Computed values

Within r2SCAN+U, Mo₃Ni₂K₈O₁₆ (P1, no. 1) is found to have a theoretical band gap of 2.04 eV.
In experiments on KClO3 (P21/m), the band gap is 8.0 eV (reflection and photoemission yield spectra). monoclinic KClO3 (P21/m) was studied in hybrid DFT (HSE06), where its theoretical band gap equals 7.18 eV.
PdNa₂H₃ (P4/mmm, no. 123) was studied in hybrid DFT (HSE06), where its theoretical band gap equals 1.07 eV.
Within hybrid DFT (HSE06), AcNaCs₂Cl₆ (Fm3̄m, no. 225) is found to have a theoretical band gap of 6.47 eV.
Sc₃Pt₂Rb₃S₁₀ (C2/m, no. 12) was studied in hybrid DFT (HSE06), where its theoretical band gap equals 2.23 eV.
Within hybrid DFT (HSE06), HfGeS₃ (P2₁/m, no. 11) is found to have a theoretical band gap of 1.30 eV.
Within hybrid DFT (HSE06), Cu4SnS5 (I-4) is found to have a theoretical band gap of 0.00 eV.
Within DFT (r2SCAN), AgAsH4S4 (C2) is found to have a theoretical band gap of 1.72 eV.
GaSiTe (R3̄m, no. 166) was studied in hybrid DFT (HSE06), where its theoretical band gap equals 1.21 eV.
Within DFT (r2SCAN), USiB (Pnma, no. 62) is found to have a theoretical band gap of 0.00 eV.
Within hybrid DFT (HSE06), Ga₄SeS₅ (P1, no. 1) is found to have a theoretical band gap of 2.87 eV.
BiLuO₂Cl₂ (P4mm, no. 99) was studied in hybrid DFT (HSE06), where its theoretical band gap equals 4.00 eV.